First-principles data

[DFT-PBEsol] MoNb4Ge3 in No. 140: volume per atom = 16.0 A^3/atom
[DFT (r2SCAN)] BiSn3Cu2Au2 in No. 156, (11-20) face, 4.3-Å-thick slab (remark: doubtful): DOS near EF (about ±0.2 eV) = 0.401 states/eV per atom
[DFT-PBEsol] InZn3Ca4 in No. 139, (100) face, 5.2-Å-thick slab: surface energy σ = 0.71 J/m2
[DFT-PBEsol] Zn2Ca2Sr5Ba3 in No. 44: formation energy = -0.04 eV atom⁻¹
[MACE-MPA-0 (machine-learned potential)] SnZrMg in No. 129: bulk elastic modulus = 91 GPa
[PBE0] Ca3Lu4O9 in R3, neutral Lu interstitial, 32-atom cell (remark: doubtful: the moment doesn't fit the electron count, so bands are partly filled on this k-mesh): calculated widest band gap in the vicinity of the Fermi level = 3.851 eV, calculated highest occupied to lowest unoccupied eigenvalue gap = 0.000 eV, net μ_spin per cell = 1.5 μ_B, largest on-site spin moment = 0.300 μ_B
[DFT (r2SCAN)] Zr3Hf2InN4 in No. 12: DOS near EF (about ±0.4 eV) = 0.455 states/eV per atom, mixing energy relative to InHf5N4 and InZr5N4 in the C2/m structure = -7.408 meV/atom
[DFT (r2SCAN)] IrTa in No. 51, molybdenum dopant on an iridium site (site 2 of 2), 1/12 substitution (remark: doubtful: the cell, or its vacuum, may be too small for this result): mean dopant-site bond length (CN = 12) = 2.872 angstrom
[DFT (r2SCAN)] CuPt3CaBa in No. 160: S-wave velocity of the polycrystalline material = 1.838 km/s, θD from elastic constants = 228.3 K
[AM05] Hg3Cd5Se6Te2 in No. 1, neutral missing cadmium atom (site 4 of 5), 32-atom host supercell, chemical potentials taken from the elemental phases (remark: doubtful: it includes the strain energy of another functional's geometry): E_f = 2.81 eV
[hybrid DFT (HSE06)] VInCsCl6 in No. 149, (11-20) face, 6.5-Å-thick slab (remark: not the ground state): valence band maximum below the vacuum level = 6.00 eV
[hybrid DFT (HSE06)] CaCs2I2Cl2 in No. 139: formation energy = -2.01 eV atom⁻¹
[DFT (LDA)] Pt5MnP in No. 123: DOS near EF (about ±0.4 eV) = 0.459 states/eV per atom, spin polarization near the Fermi level = 42.72 %, largest on-site spin moment = 3.810 μ_B, magnetocrystalline anisotropy K per atom (K > 0 for an easy axis) = -0.286 meV/atom, magnetocrystalline anisotropy energy per unit volume (positive values favor an easy axis) = -3.155 MJ/m³, orbital moment of the most magnetic element = 0.034 μ_B [measured: ordered moment 3.051 μB (for Mn, 9 K, powder neutron diffraction)]
[DFT (r2SCAN)] NbMnRh6 in P4/mmm: DOS near EF (about ±0.4 eV) = 0.881 states/eV per atom, spin polarization near the Fermi level = 13.86 %, largest on-site spin moment = 3.954 μ_B
[DFT (r2SCAN)] Zn8Hf3Sc in No. 156, neutral carbon interstitial, supercell of 36 atoms: DOS near EF (about ±0.4 eV) = 0.682 states/eV per atom
[RS-DDH] gahnite (Al2ZnO4), antimony dopant on an aluminum site, 1/16 substitution: calculated widest band gap in the vicinity of the Fermi level = 4.449 eV, calculated highest occupied to lowest unoccupied eigenvalue gap = 4.449 eV
[MACE-MPA-0 (machine-learned potential)] MnBaN3 in No. 63, (100) face, 6.2-Å-thick slab (remark: doubtful: the cells may differ in a second way, such as a distortion that only some of them made, so their differences needn't come from the stated change): surface energy σ = 0.78 J/m2
[DFT (r2SCAN)] ZnAu2MgBa in No. 5: DOS near EF (about ±0.4 eV) = 0.443 states/eV per atom
[TM] ordered Hf0.5Ti0.5O2 in No. 109: formation energy = -3.34 eV atom⁻¹ [measured: HfTiO4 (orthorhombic alpha-PbO2 type, disordered, Pbcn): formation enthalpy -2034 kJ/mol (powder, 298 K, oxide-melt solution calorimetry with tabulated oxide enthalpies)]
[DFT (LDA)] Sr2Zn2GeSn in No. 187, (11-20) face, 4.5-Å-thick slab: EA = 3.11 eV
[DFT (r2SCAN)] Cu2RbCsF6 in No. 97: formation energy = -2.30 eV atom⁻¹
[DFT (LDA)] CuW4Ta5 in No. 123, (110) face, 4.5-Å-thick slab: DOS near EF (about ±0.2 eV) = 1.103 states/eV per atom
[DFT (r2SCAN)] ZrTa2AlC2 in P63/mmc: cell length a = 3.163 angstrom, length of lattice vector c = 19.28 angstrom
[MACE-MPA-0 (machine-learned potential)] Ni7Fe3Mn2 in No. 22: Hill shear modulus = 89.14 GPa, E_VRH = 227.8 GPa, Poisson's ratio νH in the Hill approximation = 0.278
[MS-B86bl] HfZr2CN2 in I4/mmm: DOS near EF (about ±0.2 eV) = 0.255 states/eV per atom
[rev-vdW-DF2] HfGeO4 in No. 88, gold dopant on a germanium site, 1/4 substitution (remark: doubtful): calculated widest band gap in the vicinity of the Fermi level = 1.730 eV
[r2SCAN+D4] BSF in P21/m, neutral S interstitial, 24-atom cell, from the pure elements (remark: doubtful: it includes the strain energy of another functional's geometry): E_f = 1.69 eV
[DFT (LDA)] SnGa2Mg3O8 in No. 8, neutral interstitial tin, supercell of 28 atoms: calculated widest band gap in the vicinity of the Fermi level = 0.798 eV, calculated highest occupied to lowest unoccupied eigenvalue gap = 0.798 eV
[DFT (r2SCAN)] Mg3ZnS3Te in Pmm2: electron band mass = 0.26 mₑ
[r2SCAN+D3(BJ)] Mg6ZnHgSe6Te2 in Cm: electron band mass = 0.20 mₑ
[DFT (r2SCAN)] Sc3ZrN4 in No. 221: DOS near EF (about ±0.4 eV) = 0.147 states/eV per atom
[DFT (r2SCAN)] InRh2Np2 in No. 127: DOS near EF (about ±0.2 eV) = 1.059 states/eV per atom, spin polarization near the Fermi level = 47.99 %, largest on-site spin moment = 3.379 μ_B